DFT results

According to PET-OMat-S (machine-learned potential), In4AlSb5 in R3m has a C44 of 15.67 GPa, a Poisson's ratio (Hill) of 0.312, a Vickers hardness HV from an empirical formula of 2.675 GPa, a polycrystalline longitudinal elastic wave velocity vl of 3.544 km s⁻¹, a polycrystalline transverse sound velocity of 1.852 km s⁻¹ and a Debye temperature from elastic constants of 188.2 K.
According to MACE-MPA-0 (machine-learned potential), Sc₂Al₂As₃N in #139 has a C44 of 41.19 GPa.
According to PET-OMAD-S (machine-learned potential), alpha-Mg₃Bi₂ has a C44 of 15.45 GPa, a Poisson's ratio (Hill) of 0.316, a polycrystalline longitudinal elastic wave velocity vl of 3.196 km s⁻¹, a polycrystalline transverse sound velocity of 1.657 km s⁻¹ and a Debye temperature from elastic constants of 182.8 K. As measured, Mg3Bi2 (P-3m1) has a longitudinal speed of sound of 3.12 km/s (polycrystal, resonant ultrasound spectroscopy), a transverse speed of sound of 1.52 km/s and a Debye temperature of 175 K (single crystal, calorimetric, T^3 term of low-temperature heat capacity).
According to MACE-MPA-0 (machine-learned potential), In6PAs4Sb in R3 has a C44 of 19.37 GPa.
At the EAM (force field) level, PdPt₃ in #166 shows a C44 of 56.03 GPa, a Poisson's ratio (Hill) of 0.392, a polycrystalline longitudinal elastic wave velocity vl of 4.308 km s⁻¹, a polycrystalline transverse sound velocity of 1.815 km s⁻¹ and a Debye temperature from elastic constants of 248.3 K.
According to DFT (PBE), Hg₄S₂SeTe in #156 has a C44 of 11.26 GPa, a Poisson's ratio (Hill) of 0.359, a polycrystalline longitudinal elastic wave velocity vl of 2.853 km s⁻¹, a polycrystalline transverse sound velocity of 1.336 km s⁻¹ and a Debye temperature from elastic constants of 143.6 K.
According to MACE-MPA-0 (machine-learned potential), Cd₂InGa₃O₈ in #166 has a C44 of 41.87 GPa.
At the Stillinger-Weber (force field) level, Cd₃S₂Te in #119 shows a C44 of 36.02 GPa, a Poisson's ratio (Hill) of 0.261, a polycrystalline longitudinal elastic wave velocity vl of 4.199 km s⁻¹, a polycrystalline transverse sound velocity of 2.388 km s⁻¹ and a Debye temperature from elastic constants of 261.5 K.